Simulation summary

HSE06+D3 gives CuCN in P6mm (on the lattice of AuCN) (remark: without LO-TO splitting) an ω_max(Γ) of 2240 cm⁻¹. LDA predicts that Ge3SnTe4 in I-42m (remark: without LO-TO splitting) has an ω_max(Γ) of 151 cm⁻¹. rVV10 gives Mo2S3Se in Pm (remark: without LO-TO splitting) an ω_max(Γ) of 427 cm⁻¹. HSE06+D3(BJ) predicts that TaNb3S8 in C2/m (remark: without LO-TO splitting) has an ω_max(Γ) of 429 cm⁻¹. r²SCAN predicts that AgLaO2 in R-3m (remark: without LO-TO splitting) has an ω_max(Γ) of 575 cm⁻¹. r²SCAN predicts that ZnLuNO in Pmma (remark: without LO-TO splitting) has an ω_max(Γ) of 551 cm⁻¹. PBEsol gives Ru3RhSn8 in P422 (+1% biaxial strain in the (100) plane) (remark: without LO-TO splitting) an ω_max(Γ) of 228 cm⁻¹. rVV10 predicts that carbon (C) in R-3m (remark: doubtful: the k-mesh, or the interpolation on it, may be too coarse; without LO-TO splitting) has an ω_max(Γ) of 1552 cm⁻¹. As measured, C (diamond, Fd-3m) has a highest zone-centre phonon of 1332 cm⁻¹ (single crystal, T2g, Raman). r²SCAN gives ZrPd3Au2 in Cmmm (+1% biaxial strain in the (001) plane) (remark: without LO-TO splitting) an ω_max(Γ) of 192 cm⁻¹. PET-MAD-S 1.6 (machine-learned potential) predicts that gallium vanadate (GaVO4) in I-4 (at 2 GPa) (remark: without LO-TO splitting) has an ω_max(Γ) of 932 cm⁻¹. vdW-DF3-opt1 predicts that hexagonal close-packed aluminum (-1.6% uniaxial strain along [0001]) (remark: without LO-TO splitting) has an ω_max(Γ) of 320 cm⁻¹. PBEsol gives SiGe9 in I-4m2 (remark: without LO-TO splitting) an ω_max(Γ) of 388 cm⁻¹. r²SCAN gives Zn6HgSe3Te4 in R3m (on the lattice of Cd6HgSe3Te4) (remark: without LO-TO splitting) an ω_max(Γ) of 187 cm⁻¹. PET-MAD-S 1.6 (machine-learned potential) gives Sn3Ge8Si in P3m1 (+4.5% shear strain between [11-20] and [0001]) (remark: without LO-TO splitting) an ω_max(Γ) of 379 cm⁻¹. PBEsol predicts that silver carbonate (Ag2CO3) in P21/m (at 4 GPa) (remark: without LO-TO splitting) has an ω_max(Γ) of 1522 cm⁻¹. r²SCAN gives chalcopyrite copper gallium diselenide in I-42d (+0.8% uniaxial strain along [100]) (remark: without LO-TO splitting) an ω_max(Γ) of 244 cm⁻¹. In the lab, unstrained CuGaSe2 (chalcopyrite, I-42d) shows a highest zone-centre phonon of 273 cm⁻¹ (single crystal, E mode, Raman). PET-MAD-S 1.6 (machine-learned potential) gives InAl3As2SbP in Pm (remark: without LO-TO splitting) an ω_max(Γ) of 372 cm⁻¹. r²SCAN predicts that Ba4H4At3Br in I4mm (remark: without LO-TO splitting) has an ω_max(Γ) of 877 cm⁻¹. HSE06+D3(BJ) gives phosphorus (P) in P2/m (remark: without LO-TO splitting) an ω_max(Γ) of 496 cm⁻¹. Measurements on P (orthorhombic A17 black phosphorus, Cmce) find a highest zone-centre phonon of 467 cm⁻¹ (Raman). PBEsol gives MgLaAg2Cu2 in P-3m1 (remark: without LO-TO splitting) an ω_max(Γ) of 228 cm⁻¹. HSE06 gives Rb4HCl2Br in P2/m (-0.5% uniaxial strain along [100]) (remark: without LO-TO splitting) an ω_max(Γ) of 435 cm⁻¹. r²SCAN+D3(BJ) gives BaSeSO6 in R3 (+0.8% biaxial strain in the (0001) plane) (remark: without LO-TO splitting) an ω_max(Γ) of 1253 cm⁻¹. r²SCAN gives SrCa3Te2S2 in Cmmm (+0.75% biaxial strain in the (001) plane) (remark: without LO-TO splitting) an ω_max(Γ) of 260 cm⁻¹. r²SCAN predicts that Ag2CuNbTe4 in P-42m (remark: without LO-TO splitting) has an ω_max(Γ) of 247 cm⁻¹.